DFT results

r²SCAN predicts that CuMnTiS4 (Imma) has a K0 of 88 GPa.

r²SCAN predicts that the (10-14) surface of alpha-NaAlO2 (R-3m) has a surface energy per unit area of 0.86 J m-2.

r²SCAN predicts that the (011) surface of Zr4Mo7TeO32 (P1) has a surface energy per unit area of 0.58 J m-2.

When YSi2 (P6/mmm) is measured, the volume is 17.71 Å³/atom (diffraction). r²SCAN predicts that yttrium disilicide (YSi2) (I4/mmm) has an average volume per atom of 19.1 Å³ per atom.

r²SCAN predicts that CaIr2Si (I4_1/amd) has a theoretical VBM–CBM gap of 0.00 eV.

r²SCAN gives LaO(O2) (Cmcm) a ρ of 5.76 g/cm^3, an energy relative to competing phases of 59 meV per atom and an E_coh of 5.42 eV atom⁻¹.

r²SCAN gives Mo as a dilute alloying solute in C49 titanium disilicide a Mo solution energy E_sol of -0.31 eV, an enthalpy of dissolution per Mo atom at saturation of 1.11 eV and a change in supercell volume due to one Mo atom of -1.3 Å^3.

r²SCAN+rVV10 gives SrSb2 (P2_1/m) a ρ of 5.76 g/cm^3, an energy relative to competing phases of -9 meV per atom, an E_coh of 3.33 eV atom⁻¹ and a DOS(EF) of 0.03 per eV per atom.

r²SCAN predicts that Ta8Al16C21 (R3m) (no spin) has an average volume per atom of 11.0 Å³ per atom.

r²SCAN+rVV10 predicts that Ag2CdSnSeS3 (Pc) has an average volume per atom of 25.0 Å³ per atom.

r²SCAN gives Sc6Mg2O (Fm-3m) a rigidity modulus of 44 GPa and an elastic modulus of 108 GPa.

r²SCAN predicts that TiPd3In (C2/c) has a theoretical VBM–CBM gap of 0.00 eV.

HSE predicts that ZnC4N2H14Cl4 (P2_1/c) has a theoretical VBM–CBM gap of 5.40 eV.

r²SCAN gives BaLaSi2 (Cmcm) a magnetic moment per atom of 0.00 μB per atom.

r²SCAN+rVV10 predicts that Nd2NiSb4 (P-4m2) has an E_f of -0.91 eV atom⁻¹.

r²SCAN predicts that Y3Ag4Al4 (Immm) has a ρ of 5.88 g/cm^3, an energy relative to competing phases of 57 meV per atom, an E_coh of 3.87 eV atom⁻¹ and a DOS(EF) of 0.48 per eV per atom.

the study of adsorption in HSE06 (starting from r²SCAN's structures) predicts that the (112) CuAu-I-type Ga2SbAs surface has an E_ads(H) from HSE06 of 0.60 eV.

HSE gives MgHgZn2S4 (I-42m) a theoretical VBM–CBM gap of 2.72 eV.

r²SCAN gives the Vac_In× defect in KPt2In3 (C2/m) a vacancy-induced change in total magnetic moment of 0.00 μB.

r²SCAN gives the (010) surface of TiRu7O16 (Immm) a surface energy per unit area of 1.19 J m-2.

r²SCAN gives the (31-2) surface of Hf2Zr3N4 (C2/m) a surface energy per unit area of 1.60 J m-2.

G0W0 with spin-orbit coupling gives Mg2Sn2SbP3 (C2) a theoretical VBM–CBM gap of 1.67 eV.

r²SCAN+rVV10 predicts that Ba2MgB6O12 (R-3) has a magnetic moment per atom of 0.00 μB per atom.

HSE predicts that Zn3Se2S (Cc) has a theoretical lowest direct bandgap of 2.59 eV, a theoretical band gap including spin-orbit coupling of 2.49 eV, a ρ of 4.85 g/cm^3 and an energy relative to competing phases of 6 meV per atom.

the study of doping limits (r²SCAN+rVV10, against HSE06's band edges) predicts that MgZn4Se5 (I-4) has a p-type doping limit above the VBM of -0.29 eV and an n-type doping limit below the CBM of 0.02 eV.

r²SCAN+U+rVV10 predicts that InCrTeO6 (P321) has a K0 of 187 GPa.

r²SCAN+rVV10 predicts that La7TeBr12 (R-3) has a rigidity modulus of 11 GPa and an elastic modulus of 28 GPa.

r²SCAN predicts that the (100) Pd3Bi surface (Pmma) (remark: on the first side of (100), with the saddle 0.46 eV below the gas) has an energy barrier for dissociating gaseous H2S on the surface (r²SCAN) of 0.00 eV.

r²SCAN0 gives Mg7ZnSc16O32 (P-43m) a theoretical VBM–CBM gap of 6.88 eV.

r²SCAN predicts that K2CuSb (Cmcm) has a minimum swap energy ΔE_swap over pairs of unlike atoms of 1.72 eV.

r²SCAN+rVV10 predicts that ScAsO4 (I41/a) has an average volume per atom of 10.2 Å³ per atom.

r²SCAN+U gives the (211) inverse trirutile Cr2TeO6 surface a surface energy per unit area of 1.54 J m-2.